Computed values

HSE predicts that a (11-20)-oriented BaIrO3 surface [P63mc] (11.4 Å film) has a calculated band gap of 0.00 eV. As measured, bulk BaIrO3 (9R, C2/m) has an optical gap of 0.15 eV (single crystal, approximate, gap opening below the 180 K magnetic transition). MS1 gives a sheet of InCrS3 [Cmc21] (1 layer) a calculated band gap of 1.89 eV. vdW-DF-C09 predicts that Pd6Ni2AgSn3 [C2/m] has a calculated band gap of 0.00 eV. GGA-PBEsol gives a (0 1 0)-oriented AgAl3 surface [Pmmn] (4.0 Å film) a calculated band gap of 0.00 eV. HISS predicts that a sheet of TiMo2S5Se [Cm] (2 layers) has a calculated band gap of 0.69 eV. HSE predicts that a (10-10) film of Mg3Sc3Pd2Au (about 12 Å thick (on the ordered crystal's own axes)) has a calculated band gap of 0.00 eV. r²SCAN gives ordered In0.8Al0.2P0.4Sb0.6 [Imm2] a calculated band gap of 0.36 eV. HISS gives NbWO4 [I41md] a calculated band gap of 0.00 eV. GGA-PBEsol gives a (1 1 0)-oriented YPd2Ga surface [Pnma] (7.6 Å film) a calculated band gap of 0.00 eV. optPBE-vdW predicts that NbMo [Fd-3m] has a calculated band gap of 0.00 eV. HSE predicts that the (110) surface of Ru2AgCu3 [Amm2] (4.4 Å film) has a calculated band gap of 0.00 eV. B3LYP gives BaSnO3 [R-3c] a calculated band gap of 2.86 eV. In experiments on BaSnO3 (perovskite, Pm-3m), the band gap is 3.1 eV. r²SCAN predicts that BaCa2Br6 [P-31m] has a calculated band gap of 5.44 eV. SCAN+rVV10 predicts that HfTa2MoC3 [R3m] has a calculated band gap of 0.00 eV. HSE predicts that a (11-20)-oriented UBi2O6 surface [P-3m1] (5.8 Å film) has a calculated band gap of 3.20 eV. evGW0@PBEsol predicts that a sheet of ZrSn2S6 [P-31m] (1 layer) has a calculated band gap of 2.72 eV. HSE predicts that Ca3MgTi4O12 [Pm] has a calculated band gap of 4.04 eV. Hartree-Fock predicts that NiCl2 [P21/c] has a calculated band gap of 14.30 eV. In experiments on NiCl2 (phase not stated), the band gap is 4.7 eV (charge-transfer gap). GW (G₀W₀@PBEsol) predicts that Ba4Zn3CdO4S4 [Cm] has a calculated band gap of 3.37 eV. HISS gives Au8CuIn2 [Immm] a calculated band gap of 0.00 eV. HSE predicts that a (1 0 0)-oriented TlSbF6 surface [C2/m] (15.3 Å film) has a calculated band gap of 5.38 eV. GGA-PBEsol gives a (100) film of ordered Hf0.5Ti0.5C (about 10 Å thick ({110} on the underlying cubic axes), with Mo for the outermost Ti) a calculated band gap of 0.00 eV. GGA-PBEsol gives the (100) surface of CaRh2GaGe [I4mm] (6.2 Å film) a calculated band gap of 0.00 eV. GGA-PBEsol predicts that CuAl2Se4 [I-42m] has a calculated band gap of 0.00 eV. GGA-PBEsol predicts that Na2PdSe2 [Cmc21] has a calculated band gap of 0.66 eV. PBEsol+DMFT gives a (10-10)-oriented Ta2NbC3 surface [P-3m1] (5.4 Å film) a calculated band gap of 0.00 eV. GAM predicts that a (110) film of NbPt2 (about 10 Å thick, with Ta for the outermost Nb) has a calculated band gap of 0.00 eV. HSE gives the (11-20) surface of VTi3C3N [R3m] (7.5 Å film) a calculated band gap of 0.00 eV. r²SCAN gives HfZrAuAg [P4mm] a calculated band gap of 0.00 eV. AM05 predicts that a (1 1 0)-oriented ordered Mg0.5Zn0.5Sc surface [P4mm] (11.1 Å film) has a calculated band gap of 0.00 eV. PBEsol+DMFT gives MoSSe [Pmma] a calculated band gap of 0.95 eV. In the lab, MoSSe (Janus 1H monolayer, P3m1) shows an optical gap of 1.75 eV (monolayer, 77 K, photoluminescence). HISS gives a (1 0 1)-oriented HfPdZn4 surface [P4/mmm] (11.5 Å film) a calculated band gap of 0.00 eV.